Simulation summary

DFT-r2SCAN gives ZrCu₆Ga₆ (Immm) a formation energy from the elements of -0.27 eV/atom. DFT-HSE06 predicts that YbVO₃ (P1̄) has a largest magnitude of the magnetisation integrated over one V-centred atomic sphere of 1.50 Bohr magnetons and a largest magnitude of the magnetisation integrated over one Yb-centred atomic sphere of 0.97 Bohr magnetons. In experiments on YbVO3 (Pnma), the ordered moment is 1.37 μB (for V, 1.5 K, neutron powder diffraction). DFT-r2SCAN predicts that Pt₁₂AgGa₃ (P4/mmm) has a DOS at the Fermi level of 0.90 per eV per atom. r2SCAN+rVV10 predicts that the 119Sn Mössbauer effect in Tl₂SnAs₂Se₆ (P3̄) has a chemical isomer shift of tin relative to SnO₂ or CaSnO₃ of 1.55 mm/s, a Sn quadrupole splitting of 0.11 mm/s, a V_zz(Sn) of -1.29 ×10²¹ V/m² and a quadrupole asymmetry parameter for tin of 0.00. r2SCAN+rVV10 gives In4SnTe3 (I4/mcm) an ε″ (interband, 3 eV) of 22 and an ε″ (interband, 5 eV) of 5.0. r2SCAN shifted to the HSE06 gap gives NaAuF5 (P-1) an E_onset (direct absorption, α = 1/μm) of 3.71 eV, a theoretical absorption onset relative to the band gap of 0.07 eV, an E_onset (direct absorption, α = 10/μm) of 4.49 eV, a direct absorption coefficient at 589 nm of 0.00 per μm and an ideal solar cell efficiency η (thickness L = 0.5 μm, direct absorption) of 0.5 %. r2SCAN+rVV10 shifted to the HSE06 gap predicts that Pb₂(CN₂)Br₂ (C2/m) has an E_onset (direct absorption, α = 1/μm) of 3.76 eV, a theoretical absorption onset relative to the band gap of 0.62 eV, an E_onset (direct absorption, α = 10/μm) of 4.04 eV, a direct absorption coefficient at 589 nm of 0.00 per μm and an ideal solar cell efficiency η (thickness L = 0.5 μm, direct absorption) of 1.0 %. r2SCAN+rVV10 predicts that Na2SnBr6 (P-31m) has a shear modulus G of 5.2 GPa, a Young modulus of 13.6 GPa, a ν of 0.30, a mass per unit volume of 3.85 g cm⁻³, a bulk modulus of elasticity of 10.9 GPa and an A_U of 4.8. DFT-r2SCAN gives NaSrCuS₂ (P2/c) a formation energy from the elements of -1.41 eV/atom. r2SCAN+rVV10 gives Cs3TlNp3Se8 (R-3m) an average QTAIM charge of Cs of 0.80 e, an average QTAIM charge of Tl of 0.63 e, an average QTAIM charge of Np of 1.87 e and an average QTAIM charge of Se of -1.08 e. r2SCAN+rVV10 gives Rb₂TbYS₄ (P2/m) a formation energy from the elements of -2.18 eV/atom. DFT-r2SCAN predicts that Li₂(BF₄)F (I4₁/amd) has an average QTAIM charge of Li of 0.92 e, an average QTAIM charge of B of 2.53 e and an average QTAIM charge of F of -0.87 e. DFT-r2SCAN predicts that Eu₃Ag₂In₉ (Immm) has a Eu 5d partial density of states at the Fermi level per eV per Eu atom of 0.32, a Eu 4f partial density of states at the Fermi level per eV per Eu atom of 0.29, an Ag 4d partial density of states at the Fermi level per eV per Ag atom of 0.035, an In 5s partial density of states at the Fermi level per eV per In atom of 0.041 and an In 5p partial density of states at the Fermi level per eV per In atom of 0.18. DFT-r2SCAN gives Ac₂InSbO₇ (Imma) a number of electrons in occupied 2p states per O atom of 4.9 and a VBM-referenced center of mass of the occupied O 2p partial DOS of -1.95 eV. r2SCAN+rVV10 shifted to the HSE06 gap predicts that NaTlSr₂Cl₆ (R3) has a long-wavelength index of refraction of 1.70, a high-frequency dielectric constant of 2.88, a refractive index n (λ = 589 nm) of 1.73, a double refraction at long wavelengths of 0.018, a birefringence at 589 nm of 0.019 and a ν_d of 34. r2SCAN+rVV10 shifted to the HSE06 gap predicts that BiSbS₃ (Pnma) has a theoretical absorption onset relative to the band gap of 0.20 eV, an E_onset (direct absorption, α = 10/μm) of 2.43 eV, a direct absorption coefficient at 589 nm of 1.3 per μm and an ideal solar cell efficiency η (thickness L = 0.5 μm, direct absorption) of 19.9 %. DFT-r2SCAN gives MgPdAgZn (F4̄3m) an average Bader volume of Mg of 5.5 Å³, an average Bader volume of Pd of 22.3 Å³, an average Bader volume of Ag of 20.6 Å³ and an average Bader volume of Zn of 13.8 Å³. r2SCAN+rVV10 predicts that Y₆Pt₂Te₃S (C2/m) has a number of electrons in occupied 4d states per Y atom of 2.0, an occupied Y 4d band center relative to the Fermi level of -3.01 eV, a number of electrons in occupied 5d states per Pt atom of 8.9, an occupied Pt 5d band center relative to the Fermi level of -3.85 eV, a number of electrons in occupied 5s states per Te atom of 1.7 and an occupied Te 5s band center relative to the Fermi level of -12.13 eV. DFT-r2SCAN gives HoCo₄B₄ (P4₂/nmc) a Ho 5d partial density of states at the Fermi level per eV per Ho atom of 0.27, a Co 3d partial density of states at the Fermi level per eV per Co atom of 0.52 and a B 2p partial density of states at the Fermi level per eV per B atom of 0.16. DFT-r2SCAN gives W3Mo9Ge4 (Pm) an atomic volume of 15.1 A^3/atom. r2SCAN shifted to the HSE06 gap gives YAg₅Cl₈ (I4̄) a real part of the refractive index at 589 nm with the electric field perpendicular to c of 2.04 and a c-axis refractive index at 589 nm of 2.05. DFT-r2SCAN gives Nb₅Zn (Cmmm) a Nb 4d partial density of states at the Fermi level per eV per Nb atom of 0.99 and a Zn 3d partial density of states at the Fermi level per eV per Zn atom of 0.028. r2SCAN shifted to the HSE06 gap gives Mn(BH₄)₂ (I4₁/acd) a real part of the refractive index at 589 nm with the electric field perpendicular to c of 1.73 and a c-axis refractive index at 589 nm of 1.76. DFT-r2SCAN gives BaGa₂AlGe (Imm2) a single-crystal elastic constant C44 of 43.8 GPa, a single-crystal elastic constant C55 of 53.3 GPa and a single-crystal elastic constant C66 of 37.6 GPa.